Calculated properties

DD-r2SCANH gives CaBeF4 (P21/c) a calculated band gap of 14.1 eV. DFT-HSE06 gives MgNaN (P4/nmm) a calculated band gap of 1.9 eV. DFT-r2SCAN predicts that C15 Ir₂Np has a calculated band gap of 0.0 eV. Experimentally, it has a band gap of 0 eV (a metal, no gap). DFT-PBEsol predicts that PtNdSb (P6₃mc) (remark: 4f levels left out) has a calculated band gap of 0.0 eV. DFT-r2SCAN predicts that ZnIr₂Mn (Fm3̄m) has a calculated band gap of 0.0 eV. DFT-HSE06 gives Sr₂PO₃F₃ (Cc) a calculated band gap of 7.2 eV. r2SCAN+rVV10 gives Al(SeO₃)Br·6H₂O (R3) a calculated band gap of 5.8 eV. DFT-r2SCAN predicts that MgK₂Si₂O₆ (I4̄2m) has a calculated band gap of 4.5 eV. DFT-HSE06 gives NaCs₂SbF₆ (Fm3̄m) a calculated band gap of 5.5 eV. DFT-HSE06 gives AuRbTe (Pmma) a calculated band gap of 1.5 eV. r2SCAN+rVV10 gives Al2Te3 (Cc) a calculated band gap of 1.8 eV. Measurements on Al2Te3 (phase not stated) find a band gap of 2.4 eV. DFT-HSE06 predicts that KAuO (Imma) has a calculated band gap of 2.9 eV. DFT-r2SCAN predicts that Mn₂ScB₂ (I4/mmm) has a calculated band gap of 0.0 eV. DFT-HSE06 predicts that Li4CaP2 (R-3m) has a calculated band gap of 1.7 eV. DFT-HSE06 gives LiFeS2 (R3m) a calculated band gap of 1.9 eV. DFT-HSE06 predicts that zinc blende indium(III) phosphide has a calculated band gap of 1.4 eV. Experimentally, InP (F-43m) has a band gap of 1.35 eV (sphalerite, at Γ).